Simulation summary

compound	space group	case	measured	method	remark	result
ordered MoSe1.5Te0.5	Pmm2	neutral Te vacancy (VTe), 24 atoms/cell	MoSe1.5Te0.5 (alloy, P63/mmc): optical gap = 1.42 eV (1 layer, photoluminescence peak)	HSE06@PBE	-	calculated widest DOS gap near the Fermi level EF 0.689 eV; calculated gap between the highest occupied and lowest unoccupied levels 0.689 eV
GaAl4As5	R3m	Ge substituting for As (site 2 of 5), 1 in 15	-	LDA	-	calculated widest DOS gap near the Fermi level EF 0.926 eV; calculated gap between the highest occupied and lowest unoccupied levels 0.000 eV
cubic indium phosphide	F-43m	neutral H interstitial (H_i), 32 atoms/cell	undoped InP (sphalerite, F-43m): band gap = 1.35 eV (at Γ)	GGA-PBE	-	calculated widest DOS gap near the Fermi level EF 0.486 eV; calculated gap between the highest occupied and lowest unoccupied levels 0.000 eV
wurtzite gallium nitride	P63mc	-	band gap = 3.4 eV (wurtzite, optical)	LDA	-	calculated widest DOS gap near the Fermi level EF 1.659 eV; calculated gap between the highest occupied and lowest unoccupied levels 1.659 eV
La2O2S (lanthanum oxysulfide)	C2/m	neutral S vacancy (VS), 30-atom supercell at +1.2% (10-10) epitaxial strain	-	HSE06@PBE	-	calculated widest DOS gap near the Fermi level EF 3.204 eV; calculated gap between the highest occupied and lowest unoccupied levels 1.070 eV
S6Sn2Zr	P-3m1	Zr-site Ta (TaZr), substitution level 1/4	-	RPBE	-	calculated widest DOS gap near the Fermi level EF 0.562 eV; calculated gap between the highest occupied and lowest unoccupied levels 0.000 eV
AlCu2GaS4	I-4	neutral Cu vacancy (VCu) (site 2 of 2), 32 atoms/cell	-	r2SCAN+rVV10	doubtful: the moment doesn't fit the electron count, so bands are partly filled on this k-mesh	calculated widest DOS gap near the Fermi level EF 1.922 eV; calculated gap between the highest occupied and lowest unoccupied levels 0.000 eV
BaAu2O4	I41/a	neutral Ba vacancy, 28-atom cell	-	LDA	-	calculated widest DOS gap near the Fermi level EF 1.371 eV; calculated gap between the highest occupied and lowest unoccupied levels 0.000 eV
GaS	-	sheet	-	HSE06@PBE	-	calculated widest DOS gap near the Fermi level EF 3.234 eV; calculated gap between the highest occupied and lowest unoccupied levels 3.234 eV
VSeO4	P21/c	neutral Se vacancy, 48-atom cell	-	HSEsol	doubtful	calculated widest DOS gap near the Fermi level EF 1.817 eV
Ge3Si2	Cm	Sn substituting for Ge (site 6 of 6), 1 in 18	Si0.4Ge0.6 (alloy, amorphous): optical gap = 1.53 eV (film, hydrogenated (about 10 at.% H), E04 gap (absorption 10^4 cm-1), photothermal deflection spectroscopy)	HSE06@PBE	-	calculated widest DOS gap near the Fermi level EF 0.981 eV; calculated gap between the highest occupied and lowest unoccupied levels 0.981 eV
ceria (CeO2)	-	-	band gap = 3.2 eV (cubic)	optB88-vdW	-	calculated widest DOS gap near the Fermi level EF 0.734 eV; calculated gap between the highest occupied and lowest unoccupied levels 0.734 eV
Al2TeSe	-	sheet	-	HSE03	-	calculated widest DOS gap near the Fermi level EF 2.371 eV; calculated gap between the highest occupied and lowest unoccupied levels 2.371 eV
ordered WS0.25Se1.75	P3m1	W-site Ta (TaW) (site 3 of 4), substitution level 1/12	-	PBE+D3(BJ)	doubtful	calculated widest DOS gap near the Fermi level EF 0.429 eV
ordered Mg0.5Zn0.5O	R-3m	neutral Zn vacancy (VZn), -1.6% biaxial strain in the (0001) plane (cubic {111}), 28-atom supercell	Mg0.5Zn0.5O (alloy): band gap = 4.5 eV (film)	HSE06	-	calculated widest DOS gap near the Fermi level EF 4.146 eV; calculated gap between the highest occupied and lowest unoccupied levels 0.000 eV; highest spin magnetic moment among all atomic sites 0.192 μ_B
ordered Sn0.5Si0.5O2	Cmmm	Sn-site Bi (BiSn), substitution level 1/8	-	r²SCAN	doubtful	calculated widest DOS gap near the Fermi level EF 1.236 eV
ordered Ge0.125Si0.875	Pm	Si-site B (BSi) (site 1 of 7), substitution level 1/28	-	LDA	-	calculated widest DOS gap near the Fermi level EF 0.215 eV; calculated gap between the highest occupied and lowest unoccupied levels 0.000 eV
WMo3Se8	P-6m2	neutral W-on-Mo antisite (site 1 of 2), 36-atom cell	-	HSE06@PBE	-	calculated widest DOS gap near the Fermi level EF 1.224 eV; calculated gap between the highest occupied and lowest unoccupied levels 1.224 eV
ordered W0.75Mo0.25Se2	Pmm2	-	-	TPSS	-	calculated widest DOS gap near the Fermi level EF 0.795 eV; calculated gap between the highest occupied and lowest unoccupied levels 0.795 eV
ordered Cd0.5Zn0.5S	P-4m2	-	-	PBE+D3(BJ)	-	calculated widest DOS gap near the Fermi level EF 1.411 eV; calculated gap between the highest occupied and lowest unoccupied levels 1.411 eV
As6Ga5In	P3m1	-	-	HSE06+D3(BJ)	-	calculated widest DOS gap near the Fermi level EF 0.880 eV; calculated gap between the highest occupied and lowest unoccupied levels 0.880 eV
ordered AlAs0.5Sb0.5	P-4m2	-	-	HSE06@PBE	-	calculated widest DOS gap near the Fermi level EF 1.899 eV; calculated gap between the highest occupied and lowest unoccupied levels 1.899 eV
Cd2Mg2STe3	Pmm2	neutral S vacancy (VS), 32 atoms/cell	-	GGA-PBEsol	-	calculated widest DOS gap near the Fermi level EF 1.101 eV; calculated gap between the highest occupied and lowest unoccupied levels 1.101 eV
K2PtS2	C2/m	-	-	LDA	-	calculated widest DOS gap near the Fermi level EF 1.113 eV; calculated gap between the highest occupied and lowest unoccupied levels 1.113 eV